Q: What does HSE give for cubic FrTlCl3 [Fm-3m, cubic]?
A: The atomic volume is 36 Å³/atom.

Q: What does r²SCAN give for orthorhombic Cu2Fe2Co2Sn3Ge [Pmm2, orthorhombic] (remark: doubtful)?
A: The atomic volume is 15 Å³/atom.

Task: estimate the GGA-PBEsol result for Cs2RhBr5 [P4/mmm].
Answer: atomic volume 36 Å³/atom

Task: estimate the GGA-PBEsol result for tetragonal Ti4CO [I41md, tetragonal].
Answer: atomic volume 12 Å³/atom

Task: estimate the GFN1-xTB (tight binding) result for monoclinic GeSi7 [C2/m, monoclinic] (remark: doubtful).
Answer: atomic volume 23 Å³/atom

Task: estimate the GGA-PBEsol result for monoclinic Zr2PtGe [P21/m, monoclinic].
Answer: atomic volume 19 Å³/atom

Q: What does r²SCAN give for monoclinic Pt5Sn [C2/m, monoclinic]?
A: The atomic volume is 16 Å³/atom.

Q: What does HSE give for monoclinic Ba3SrMg2Si4O14 [Cm, monoclinic]?
A: The atomic volume is 15 Å³/atom.

Task: estimate the r2SCAN+rVV10 result for trigonal RhNi3Se8 [P-3m1, trigonal].
Answer: atomic volume 18 Å³/atom

Q: What does GGA-PBEsol give for orthorhombic MgCd2Y3PtCu2 [Amm2, orthorhombic]?
A: The atomic volume is 21 Å³/atom.

Task: estimate the SevenNet-0 (machine-learned potential) result for tetragonal Sr2Zr2Sb2OF2 [I4/mmm, tetragonal].
Answer: atomic volume 21 Å³/atom

Task: estimate the GGA-PBEsol result for tetragonal CuCd2AlS4 [I-4, tetragonal] (remark: doubtful: two programs disagree under PBEsol).
Answer: atomic volume 21 Å³/atom

Task: estimate the MEAM (force field) result for tetragonal TiPt8 [I4/mmm, tetragonal].
Answer: atomic volume 15 Å³/atom
Experiment gives it a volume of 14.96 Å³/atom (diffraction).

Task: estimate the GGA-PBEsol result for monoclinic Li4Ge2S5O [Cm, monoclinic].
Answer: atomic volume 18 Å³/atom

Task: estimate the HSE result for tetragonal Ti2FePtSb2 [I-42d, tetragonal].
Answer: atomic volume 18 Å³/atom

Q: What does SevenNet-l3i5 (machine-learned potential) give for ZrNi2Sn [Fm-3m]?
A: The atomic volume is 16 Å³/atom.
As measured, ZrNi2Sn (Fm-3m) has a volume of 15.45 Å³/atom (diffraction).

Q: What does HSE03 give for La2AsTe [Pmmn]?
A: The atomic volume is 32 Å³/atom.

Task: estimate the LDA result for orthorhombic MgCd3Te2Se2 [Cmm2, orthorhombic].
Answer: atomic volume 29 Å³/atom

Task: estimate the r²SCAN result for orthorhombic Hf4Bi5Sb3 [Fmm2, orthorhombic].
Answer: atomic volume 26 Å³/atom

Task: estimate the r²SCAN result for hexagonal CaAuAs [P-6m2, hexagonal].
Answer: atomic volume 23 Å³/atom

Q: What does TPSS give for orthorhombic SrCaMg4As2P2 [Cmmm, orthorhombic]?
A: The atomic volume is 23 Å³/atom.

Task: estimate the r2SCAN+rVV10 result for Y5RhPd4 [P4/mmm].
Answer: atomic volume 21 Å³/atom

Task: estimate the optB88-vdW result for chalcopyrite ZnGeP2 [I-42d].
Answer: atomic volume 21 Å³/atom
Experimentally, it has a volume of 20.05 Å³/atom (diffraction).

Task: estimate the GGA-PBEsol result for hexagonal Zr6IrTe2 [P-62m, hexagonal].
Answer: atomic volume 21 Å³/atom

Task: estimate the r2SCAN+rVV10 result for tetragonal Ta2Co [I4/mcm, tetragonal].
Answer: atomic volume 15 Å³/atom
As measured, it has a volume of 15.49 Å³/atom (diffraction).

Task: estimate the HSE result for hexagonal Ca3STe2 [P63/mmc, hexagonal].
Answer: atomic volume 29 Å³/atom

Q: What does LDA give for trigonal CdI2 [P-3m1, trigonal]?
A: The atomic volume is 34 Å³/atom.
When it is measured, the volume is 35.47 Å³/atom (diffraction).

Task: estimate the GGA-PBEsol result for hexagonal Co2Ni2InSb [P-6m2, hexagonal] (remark: not the ground state).
Answer: atomic volume 13 Å³/atom

Q: What does r2SCAN+rVV10 give for tetragonal BaMnPF [P4/nmm, tetragonal]?
A: The atomic volume is 21 Å³/atom.
As measured, it has a volume of 20.75 Å³/atom (293 K, diffraction).

Task: estimate the r²SCAN result for tetragonal Hf5Fe4Zn [P4/mmm, tetragonal].
Answer: atomic volume 16 Å³/atom

Task: estimate the MACE-MPA-0 (machine-learned potential) result for cubic Sb4SiSe8 [F-43m, cubic].
Answer: atomic volume 31 Å³/atom

Task: estimate the GGA-PBEsol result for monoclinic LaY3LuP5 [Cm, monoclinic].
Answer: atomic volume 23 Å³/atom